compound & space group & case & method & remark & result & experimental value \\
\hline
cubic Laves phase NbCr$_{2}$ & - & - & MACE-MPA-0 (a learned potential that was trained on PBE), at its own relaxed structure and not DFT's & - & atomic volume 14.1 Å³ per atom & volume 14.13 Å³/atom (diffraction) \\
rhombohedral CsGeI$_{3}$ & - & - & r²SCAN+D3 & - & theoretical direct gap E$_{g}$^dir 0.94 eV & band gap 1.53 eV \\
cesium copper chloride Cs$_{2}$CuCl$_{4}$ & Pnma & - & r²SCAN+D3 & - & bulk elastic modulus 16 GPa & bulk modulus 15 GPa \\
helvite (Be$_{3}$Mn$_{4}$Si$_{3}$O$_{12}$S) & - & - & PBE+D3 & D3 may have made this false & rigidity modulus μ of the isotropic aggregate 41.9 GPa; isotropic Young's modulus 112 GPa; Poisson's ratio (polycrystalline average) 0.339; elastic constant C$_{11}$ 159 GPa; elastic constant C$_{12}$ 95.3 GPa; elastic constant C$_{13}$ 95.3 GPa & - \\
Bi$_{2}$Ge$_{3}$O$_{9}$ & P6$_{3}$/m & - & r²SCANh & - & elastic constant C$_{33}$ 77.0 GPa; elastic constant C$_{44}$ 30.5 GPa; elastic constant C$_{66}$ 48.3 GPa & - \\
hexagonal Pd$_{2}$Si & - & - & revPBE+D3 & - & formation enthalpy -0.80 eV/atom & formation enthalpy -240 kJ/mol, or -0.828 eV/atom (298 K) \\
Pb$_{4}$Ga$_{4}$GeS$_{12}$ & P$\bar{4}$2$_{1}$c & single point on the r2SCAN geometry & G0W0 from r²SCAN, plus r²SCAN's shift by spin-orbit coupling & - & theoretical direct gap E$_{g}$^dir 3.27 eV & band gap 2.35 eV (tetragonal, approximate) \\
spinel CdCr2S4 & Fd-3m & - & r²SCAN+D3 & D3 may have made this false & atomic volume 19.1 Å³ per atom & volume 19.05 Å³/atom (diffraction) \\
chalcopyrite AgGaS$_{2}$ & I$\bar{4}$2d & - & r²SCAN+D4 & - & unit-cell parameter a 5.736 Å; c 10.322 Å & a = 5.742, c = 10.26 Å (single crystal) \\
rhombohedral CsGeCl3 & R3m & on the r2SCAN+rVV10 structure & DD-r²SCANH with spin-orbit coupling & - & theoretical direct gap E$_{g}$^dir 3.23 eV & - \\
Y-Ag compound YAg$_{2}$ & I4/mmm & - & HSEsol & - & unit-cell parameter a 3.687 Å; c 9.134 Å & a = 3.701, c = 9.201 Å (MoSi2 type) \\
Zn$_{2}$P$_{2}$S$_{6}$ & C2/m & using the r2SCAN-rVV10 relaxed structure & HSE06 & - & theoretical direct gap E$_{g}$^dir 3.57 eV & - \\
Heusler Mn$_{2}$VGa & Fm$\bar{3}$m & - & optB86b-vdW & - & unit-cell parameter a 5.770 Å & a = 5.905 Å (polycrystal, X-ray diffraction) \\
cesium mercury iodide Cs$_{2}$Hg$_{3}$I$_{8}$ & Cm & using the r2SCAN-rVV10 relaxed structure & CAM-B3LYP & - & theoretical direct gap E$_{g}$^dir 5.15 eV & - \\
zircon DyVO$_{4}$ & - & - & optB86b-vdW & - & formation enthalpy -3.21 eV/atom & - \\
TlBiTe2 & R-3m & - & PBE & - & atomic volume 36.3 Å³ per atom & - \\